First-principles data

- Cu3Ni2S12 (P2/m): r2SCAN+rVV10 density 4.08 g/cc, E$_{hull}$ (compound itself excluded from the hull) 46 meV per atom, cohesive energy (E$_{coh}$) 3.71 eV per atom, total DOS at the Fermi energy 0.33 per eV per atom
- NiPS (P21): r2SCAN formation enthalpy -0.4 eV per atom
- SrLu$_2$BeO$_5$ (I4/mcm): r2SCAN high-frequency dielectric constant 4.07, frequency of the softest optical mode at the Brillouin-zone center 86 cm-1, maximum phonon frequency ω$_{max}$ at Γ (with NAC) 849 cm-1
- YNi3ZnAl (P2/m): r2SCAN formation enthalpy -0.5 eV per atom
- Nb$_2$In$_2$Pb$_{13}$S$_3$ (P-6m2): r2SCAN density 9.77 g/cc, E$_{hull}$ (compound itself excluded from the hull) 22 meV per atom, cohesive energy (E$_{coh}$) 3.47 eV per atom, total DOS at the Fermi energy 0.39 per eV per atom
- Mn$_6$B$_2$H (I4/mcm): r2SCAN formation enthalpy -0.1 eV per atom
- K$_3$MnSe$_4$ (I-43m): r2SCAN largest local moment 2.28 Bohr magnetons, saturation magnetization 0.00 T, FM stabilisation energy against the most favourable competing order -12 meV per magnetic atom
- RbErO$_2$ (R-3m): r2SCAN (remark: 4f moments left out) net magnetization 0.0 Bohr magnetons per atom
- Th(PO$_4$)F (P2$_1$/m): r2SCAN density 5.51 g/cc, E$_{hull}$ (compound itself excluded from the hull) 21 meV per atom, cohesive energy (E$_{coh}$) 6.48 eV per atom
- GeCl$_4$ (I-43m): r2SCAN formation enthalpy -1.1 eV per atom
- Bi$_2$WO$_6$ (Aea2): r2SCAN+rVV10 atomic volume 14 A^3/atom [experiment: Bi2WO6 (Pca21): volume = 13.53 Å³/atom (296 K, diffraction)]
- Ba$_2$NCl (R-3m): r2SCAN atomic volume 28 A^3/atom